Compound	Space group	Case	measured	Method	Remark	Result
orthorhombic CaInCuS3	Cmcm	-	-	MACE-MPA-0 (machine-learned potential)	-	shear modulus (VRH average) 15.21 GPa; Hill Young's modulus E_H 41.53 GPa; Poisson's ratio (Voigt–Reuss–Hill average) 0.365; aggregate compressional wave velocity V_P 4.072 km/s; transverse wave speed c_T in a polycrystalline solid 1.875 km/s; Θ_D (elastic) 231.2 K
tetragonal Li2BaGeO4	I-42m	-	-	MACE-MPA-0 (machine-learned potential)	-	shear modulus (VRH average) 35.96 GPa; Hill Young's modulus E_H 93.45 GPa; elastic constant C11 133.5 GPa; elastic constant C12 62.40 GPa; elastic constant C13 51.69 GPa; elastic constant C33 107.1 GPa
Pd2GeSi	Pmc21	-	-	MACE-MPA-0 (machine-learned potential)	-	shear modulus (VRH average) 49.78 GPa; Hill Young's modulus E_H 131.7 GPa; Poisson's ratio (Voigt–Reuss–Hill average) 0.322; aggregate compressional wave velocity V_P 4.758 km/s; transverse wave speed c_T in a polycrystalline solid 2.437 km/s; Θ_D (elastic) 325.7 K
orthorhombic SrGd2NiO5	Immm	-	-	rigid-ion Morse (force field)	-	shear modulus (VRH average) 48.79 GPa; Hill Young's modulus E_H 127.1 GPa; Poisson's ratio (Voigt–Reuss–Hill average) 0.303; aggregate compressional wave velocity V_P 4.935 km/s; transverse wave speed c_T in a polycrystalline solid 2.625 km/s; Θ_D (elastic) 361.5 K
rhombohedral Mg2Sc2Pt3	R-3m	-	-	PET-OMAD-S (machine-learned potential)	-	shear modulus (VRH average) 42.28 GPa; Hill Young's modulus E_H 111.5 GPa; elastic constant C11 171.3 GPa; elastic constant C12 86.78 GPa; elastic constant C13 65.42 GPa; elastic constant C33 149.2 GPa
SrAuO2	R-3m	-	-	MACE-MPA-0 (machine-learned potential)	-	shear modulus (VRH average) 17.41 GPa; Hill Young's modulus E_H 46.96 GPa; elastic constant C11 74.83 GPa; elastic constant C12 30.44 GPa; elastic constant C13 37.08 GPa; elastic constant C33 121.1 GPa
orthorhombic HgAlNO	Pmma	-	-	MACE-MPA-0 (machine-learned potential)	-	shear modulus (VRH average) 30.64 GPa; Hill Young's modulus E_H 82.20 GPa; Poisson's ratio (Voigt–Reuss–Hill average) 0.342; aggregate compressional wave velocity V_P 4.376 km/s; transverse wave speed c_T in a polycrystalline solid 2.147 km/s; Θ_D (elastic) 284.4 K
trigonal Fe7Ni2	P-3m1	-	-	EAM (force field)	-	shear modulus (VRH average) 66.33 GPa; Hill Young's modulus E_H 174.9 GPa; elastic constant C11 281.6 GPa; elastic constant C12 113.4 GPa; elastic constant C13 85.82 GPa; elastic constant C33 310.0 GPa
orthorhombic PtAgCuAl	Pmmm	-	-	PET-OMat-S (machine-learned potential)	-	shear modulus (VRH average) 40.84 GPa; Hill Young's modulus E_H 112.0 GPa; Poisson's ratio (Voigt–Reuss–Hill average) 0.372; aggregate compressional wave velocity V_P 4.249 km/s; transverse wave speed c_T in a polycrystalline solid 1.920 km/s; Θ_D (elastic) 262.9 K
cubic PdCl2	Pa-3	-	-	PET-OMAD-S (machine-learned potential)	doubtful: the cell is unstable against strain in DFT	shear modulus (VRH average) 19.77 GPa; Hill Young's modulus E_H 55.17 GPa; elastic constant C11 112.7 GPa; elastic constant C12 75.62 GPa; elastic constant C44 20.64 GPa; Poisson's ratio (Voigt–Reuss–Hill average) 0.396
cubic BaCa3O4	Pm-3m	-	-	rigid-ion Morse (force field)	-	shear modulus (VRH average) 48.29 GPa; Hill Young's modulus E_H 122.5 GPa; elastic constant C11 198.1 GPa; elastic constant C12 33.23 GPa; elastic constant C44 33.23 GPa; Poisson's ratio (Voigt–Reuss–Hill average) 0.269
orthorhombic HfO2	Pca2_1	-	HfO2 (P21/c): shear modulus 109.2 GPa (powder, sonic resonance at room temperature); HfO2 (monoclinic, P21/c): Young's modulus 246 GPa (ceramic, 298 K); HfO2 (phase not stated): Poisson's ratio 0.2	PBEsol	-	shear modulus (VRH average) 118.8 GPa; Hill Young's modulus E_H 304.2 GPa; Poisson's ratio (Voigt–Reuss–Hill average) 0.280; aggregate compressional wave velocity V_P 6.028 km/s; transverse wave speed c_T in a polycrystalline solid 3.332 km/s
hexagonal MnCoSi	P-62m	-	-	MACE-MPA-0 (machine-learned potential)	-	shear modulus (VRH average) 72.74 GPa; Hill Young's modulus E_H 189.1 GPa; elastic constant C11 243.7 GPa; elastic constant C12 81.19 GPa; elastic constant C13 145.0 GPa; elastic constant C33 186.2 GPa
cubic AuZn5	F-43m	-	-	PET-MAD-S 1.6 (machine-learned potential)	-	shear modulus (VRH average) 24.93 GPa; Hill Young's modulus E_H 68.71 GPa; total energy with respect to the Cmmm structure 46.37 meV atom⁻¹; Poisson's ratio (Voigt–Reuss–Hill average) 0.378; aggregate compressional wave velocity V_P 3.601 km/s; transverse wave speed c_T in a polycrystalline solid 1.594 km/s
hexagonal PuS	P6_3/mmc	NiAs-type before relaxation	-	SevenNet-0 (machine-learned potential)	doubtful: it relaxed to a cell whose proportions differ from the given one's by over 8%	shear modulus (VRH average) 27.80 GPa; Hill Young's modulus E_H 72.53 GPa; total energy with respect to the Pm-3m structure -78.42 meV atom⁻¹; Poisson's ratio (Voigt–Reuss–Hill average) 0.304; aggregate compressional wave velocity V_P 3.115 km/s; transverse wave speed c_T in a polycrystalline solid 1.651 km/s
Ag3YGa2Se6	I-4	-	-	PET-MAD-S 1.6 (machine-learned potential)	-	shear modulus (VRH average) 9.89 GPa; Hill Young's modulus E_H 27.85 GPa; elastic constant C11 60.27 GPa; elastic constant C12 45.51 GPa; elastic constant C13 45.38 GPa; elastic constant C33 59.88 GPa
orthorhombic Nb2FeIr3	Cmmm	-	-	PET-OMat-S (machine-learned potential)	-	shear modulus (VRH average) 124.8 GPa; Hill Young's modulus E_H 320.7 GPa; Poisson's ratio (Voigt–Reuss–Hill average) 0.285; aggregate compressional wave velocity V_P 5.234 km/s; transverse wave speed c_T in a polycrystalline solid 2.871 km/s; Θ_D (elastic) 386.8 K
TaAlSi	P3112	-	-	PET-OMat-S (machine-learned potential)	-	shear modulus (VRH average) 88.21 GPa; Hill Young's modulus E_H 222.4 GPa; elastic constant C11 279.2 GPa; elastic constant C12 69.35 GPa; elastic constant C13 82.07 GPa; elastic constant C33 385.5 GPa
triclinic C7H6ClN3O4S2	P1	-	-	r2SCAN+D3(BJ)	-	shear modulus (VRH average) 9.22 GPa; Hill Young's modulus E_H 23.59 GPa; Poisson's ratio (Voigt–Reuss–Hill average) 0.279
tetragonal Ta8Cr	I4/mmm	-	-	PET-OMat-S (machine-learned potential)	-	shear modulus (VRH average) 39.67 GPa; Hill Young's modulus E_H 111.3 GPa; elastic constant C11 253.7 GPa; elastic constant C12 155.5 GPa; elastic constant C13 162.4 GPa; elastic constant C33 258.6 GPa
Al4SnSb2Se	I-42m	on the lattice of Ga4SnSb2Se	-	MACE-MPA-0 (machine-learned potential)	-	shear modulus (VRH average) 21.40 GPa; Hill Young's modulus E_H 56.19 GPa; elastic constant C11 69.77 GPa; elastic constant C12 41.69 GPa; elastic constant C13 39.17 GPa; elastic constant C33 70.72 GPa
rhombohedral Fr2Pt2Br3Cl3	R-3m	-	-	PET-MAD-S 1.6 (machine-learned potential)	-	shear modulus (VRH average) 24.58 GPa; Hill Young's modulus E_H 64.06 GPa; elastic constant C11 86.21 GPa; elastic constant C12 36.14 GPa; elastic constant C13 40.87 GPa; elastic constant C33 79.42 GPa
monoclinic MnAg8Cu2	C2/m	-	-	PET-OMat-S (machine-learned potential)	-	shear modulus (VRH average) 27.02 GPa; Hill Young's modulus E_H 73.93 GPa; Poisson's ratio (Voigt–Reuss–Hill average) 0.368; aggregate compressional wave velocity V_P 3.681 km/s; transverse wave speed c_T in a polycrystalline solid 1.681 km/s; Θ_D (elastic) 221.6 K
tetragonal Zr2AgNiCu2In2	P-4m2	-	-	PET-OMat-S (machine-learned potential)	-	shear modulus (VRH average) 44.63 GPa; Hill Young's modulus E_H 118.7 GPa; elastic constant C11 189.6 GPa; elastic constant C12 59.54 GPa; elastic constant C13 100.6 GPa; elastic constant C33 144.6 GPa